SCAN+rVV10 predicts that a neutral Pd-on-Pt antisite (4-fold site) in Ca₂PdPt₃Si₄ [C222, No. 21] (30-atom simulation cell) has a DOS within ~0.4 eV of EF of 0.396 states/eV per atom.
r2SCAN+SOC predicts that Hf substituting for Mo in γ-MoC [P-6m2] (1 in 18) (remark: doubtful: it includes the strain energy of another functional's geometry) has a substitution energy E_sub of 0.46 eV.
PBEsol predicts that the (1 0 0) surface plane of Cu₂Ti [Cmcm, No. 63] (15.7 Å thin film) has a DOS within ~0.4 eV of EF of 0.863 states/eV per atom.
r2SCAN predicts that NiIn2Te4 [C2] has a volume of 32.0 Å³/atom.
r2SCAN predicts that the (10-10) surface of CrNi5 [P-62m] (7.4 Å film) (remark: doubtful) has a surface energy γ of 2.55 J/m².
PET-OMat-S (machine-learned potential) predicts that Bi₂HfV₃ [Cmcm, No. 63] has an E_form of 0.08 eV per atom.
LDA gives a neutral Sr vacancy in BaSrSi [F-43m] (24-atom cell) (remark: doubtful) a net spin magnetic moment per cell of 0.406 μ_B and a maximum local spin moment of 0.054 μ_B.
In experiments on CdC4N2H4Cl2 (C2/m), the volume is 12.78 Å³/atom (295 K, diffraction). HSE06 predicts that CdC₄N₂H₄Cl₂ [C2/m, No. 12] has a volume of 14.2 Å³/atom.